DFT results

hybrid DFT (HSE06) run on SrIn2SnO6 (R-3), (11-20) surface, 8.3 Å film finished: calculated smallest direct gap = 3.305 eV
HISS run on RbZnP (P63/mmc), (11-20) surface, 4.1 Å film finished: calculated smallest direct gap = 2.009 eV
DFT (LDA) run on SrCaMgP2, slab model of the (110) surface, ≈8-Å-thick layer, indices in the ordered crystal's lattice basis finished: calculated smallest direct gap = 0.866 eV
hybrid DFT (HSE06) run on Rb5Cl4I (I4/mmm), (110) surface, 10.1 Å film finished: calculated smallest direct gap = 5.082 eV
DFT (r2SCAN) run on GaB2P3 (Imm2, No. 44), (100) face, thickness t = 6.7 Å finished: calculated smallest direct gap = 0.835 eV
hybrid DFT (HSE06) run on Ag2SnTe3 (Cmc21, No. 36), (100) face, thickness t = 6.7 Å finished: calculated smallest direct gap = 1.758 eV
hybrid DFT (HSE06) run on Li4BaBi2 (R-3m, No. 166), (11-20) face, thickness t = 12.1 Å finished: calculated smallest direct gap = 1.107 eV
hybrid DFT (HSE06) run on ordered In0.4Al0.6P0.6Sb0.4 (R3m, No. 160), (11-20) face, thickness t = 4.2 Å finished: calculated smallest direct gap = 2.410 eV
SCAN+rVV10 run on In2GaP2Sb (Cm, No. 8), (010) face, thickness t = 6.3 Å finished: calculated smallest direct gap = 0.991 eV
HISS+SOC run on Ga2TeS (P63mc), sheet, 1 layer finished: calculated smallest direct gap = 1.728 eV
HSE12s run on La2ZnTiO6 (P21/c), (010) surface, 5.6 Å film finished: calculated smallest direct gap = 4.797 eV; vs measured: bulk La2ZnTiO6 (P21/c): band gap = 3.9 eV (powder, diffuse reflectance)
hybrid DFT (HSE06) run on hexagonal diamond Si (P63/mmc), (10-11) surface, 10.3 Å film, hydrogen-capped finished: calculated smallest direct gap = 1.785 eV, surface energy relative to the bulk and H2 molecules = 0.274 J/m²; vs measured: bulk Si (phase not stated): smallest direct gap = 3.4 eV (4.2 K, at Γ point)
hybrid DFT (HSE06) run on La2LuScO6 (P-6m2, No. 187), (11-20) face, thickness t = 3.8 Å finished: calculated smallest direct gap = 4.407 eV
hybrid DFT (HSE06) run on HfO2 (Pmn21, No. 31), (010) face, thickness t = 10.2 Å finished: calculated smallest direct gap = 5.776 eV; vs measured: bulk HfO2 (monoclinic, P21/c): smallest direct gap = 5.61 eV (powder, 300 K, diffuse reflectance)
HISS run on BaTiS4 (C2/c, No. 15) finished: calculated smallest direct gap = 2.845 eV
vdW-DF3-opt2 run on ordered ReS0.5SeTe0.5 (P-1, No. 2), atomically thin sheet, 1-layer finished: calculated smallest direct gap = 1.388 eV
HLE16 run on Cs2SrSn2S4 (C2/m, No. 12), (100) face, thickness t = 7.9 Å finished: calculated smallest direct gap = 2.436 eV
hybrid DFT (HSE06) run on Pb5S2I6 (C2/m), sheet, 3 layers finished: calculated smallest direct gap = 2.518 eV, hole mass (harmonic mean over directions) = 1.033 m_e; vs measured: bulk Pb5S2I6 (C2/m): optical gap = 2.0 eV (approximate value, reflection spectra)
MS0 run on ZnAs2 (P43212, No. 96) finished: calculated smallest direct gap = 1.289 eV; vs measured: ZnAs2 (monoclinic, P21/c): band gap = 1.05 eV (exciton optical spectroscopy)
HSEsol run on Hg3S2Te (Cc, No. 9), (010) face, thickness t = 13.0 Å finished: calculated smallest direct gap = 0.970 eV
DFT (r2SCAN) run on CsO2Cl (Cmcm, No. 63), (100) face, thickness t = 6.5 Å finished: calculated smallest direct gap = 3.230 eV
r²SCAN+rVV10 run on ordered Hf0.5Zr0.5SSe (C2/m, No. 12), atomically thin sheet, layer count 3 finished: calculated smallest direct gap = 1.050 eV
HSE12+SOC run on Al2AsBi (I-42d) finished: calculated smallest direct gap = 1.256 eV
hybrid DFT (HSE06) run on Rb2N3I (P4/mbm, No. 127), (100) face, thickness t = 6.2 Å finished: calculated smallest direct gap = 4.787 eV